DFT results

DFT-PBEsol run on Ni2CoFe in Pmma, -1.6% biaxial strain in the (001) plane finished: d_max from Co to its first coordination shell = 2.498 Å, out-of-plane strain ε⊥ for the (001) orientation = 1.223 %
DFT (r2SCAN) run on FeLaSi in P4/nmm, -4.5% uniaxial strain along [001] finished: atomic volume = 19 Å³ per atom
DFT-PBE run on ZnLiP in F-43m finished: me* = 0.32 mₑ
GFN1-xTB (tight binding) run on wurtzite InN in P63mc (remark: without LO-TO splitting) finished: top zone-centre optical mode = 432 1/cm; vs expt.: InN (F-43m): highest zone-centre phonon = 457 cm⁻¹ (film, Raman scattering)
DFT (r2SCAN) run on MnNa4N2S in P4/mmm finished: mean density of states in a window of roughly ±0.2 eV centred on EF = 0.244 states/eV per atom
DFT-PBEsol run on Mo2VLa in P2/m, on the lattice of HfVMo2 (remark: without LO-TO splitting) finished: top zone-centre optical mode = 251 1/cm
DFT-PBEsol run on MgGeN2 in R-3m finished: harmonic mean of the directional hole effective masses = 0.674 mₑ, polycrystalline shear modulus in the Voigt-Reuss-Hill approximation = 152.9 GPa, VRH Young's modulus = 365.2 GPa, elastic stiffness constant C11 = 456.4 GPa, elastic stiffness constant C12 = 114.9 GPa
DFT (LDA) run on antifluorite K2O in Fm-3m, +0.8% uniaxial strain along [111] finished: atomic volume = 20 Å³ per atom; vs expt.: unstrained K2O (Fm-3m): volume = 22.22 Å³/atom (diffraction)
DFT (r2SCAN) run on Cr3VNi2O8 in Cm finished: total magnetic moment per atom = 0.1 μ_B/atom
PET-OMat-S (machine-learned potential) run on Tl2CrMnCl6 in P4/mmm, -2% uniaxial strain along [100] finished: strain energy = 1.422 meV atom⁻¹, uniaxial stress (+ tensile, − compressive) = -0.925 GPa
EAM (force field) run on hcp Co in P63/mmc finished: bulk modulus B0 = 189 GPa; vs expt.: bulk modulus = 191.4 GPa (isothermal)
DFT-PBEsol run on PbRuS4 in Cmmm, on the lattice of RuPtS4 finished: avg. NN distance rNN = 2.258 Å, average of the 6 shortest interatomic distances from the Pb site = 2.444 Å
DFT (r2SCAN) run on ordered Ga0.625Al0.375S in P3m1 (remark: doubtful: it includes the strain energy of another functional's geometry) finished: formation energy per atom = -0.9 eV atom⁻¹
mBJ run on Mg2ZnO3 in P-6m2, -0.5% biaxial strain in the (0001) plane finished: harmonic mean of the directional hole effective masses = 2.622 mₑ
DFT-PBE run on ordered Ge0.5Si0.5O2 in Cmmm, +1% uniaxial strain along [010] (remark: without LO-TO splitting) finished: top zone-centre optical mode = 835 1/cm
DFT (r2SCAN) run on anhydrite (CaSO4) in Cmcm (remark: without LO-TO splitting) finished: top zone-centre optical mode = 1152 1/cm; vs expt.: highest zone-centre phonon = 1160 cm⁻¹ (Raman)
PBE+U run on CoLi5OF5 in Cmmm finished: lattice constant a = 5.816 Å, b-axis length = 24.97 Å, cell length c = 2.904 Å
DFT-PBEsol run on C54 TiSi2, +1% biaxial strain in the (001) plane finished: calculated VBM–CBM gap = 0.0 eV; vs expt.: unstrained TiSi2 (face-centred orthorhombic, Fddd): band gap = 0 eV (a metal, no gap)
PET-OMAD-S (machine-learned potential) run on GeSiN2O in Cc, -3% biaxial strain in the (001) plane finished: atomic volume = 12 Å³ per atom
CHGNet 0.3.0 (machine-learned potential) run on NbVLi2O6 in R-3, on the lattice of Li2TaNbO6 finished: elastic stiffness constant C44 = 72.44 GPa, Hill-averaged Poisson ratio = 0.117, polycrystalline P-wave velocity = 5.868 km s⁻¹, shear sound speed (polycrystalline) = 3.865 km s⁻¹, Debye temperature ΘD from the average sound velocity = 565.1 K
DFT-PBEsol run on Li2TaOsS6 in R3 finished: formation energy per atom = -0.7 eV atom⁻¹
MACE-MPA-0 (machine-learned potential) run on ordered Sn1.5Si1.5Pb2 in Cm finished: polycrystalline shear modulus in the Voigt-Reuss-Hill approximation = 11.15 GPa, VRH Young's modulus = 30.57 GPa, Hill-averaged Poisson ratio = 0.371, polycrystalline P-wave velocity = 2.891 km s⁻¹, shear sound speed (polycrystalline) = 1.309 km s⁻¹, Debye temperature ΘD from the average sound velocity = 137.8 K
DFT (LDA) run on Sn3S4Se2 in P-3m1, +0.75% biaxial strain in the (0001) plane finished: harmonic mean of the directional hole effective masses = 0.641 mₑ
TPSS run on ordered CrP0.5As0.5 in Pmn21 finished: mean density of states in a window of roughly ±0.2 eV centred on EF = 0.870 states/eV per atom, spin polarization near the Fermi level = 36.14 %, maximum site-projected spin moment = 0.979 Bohr magnetons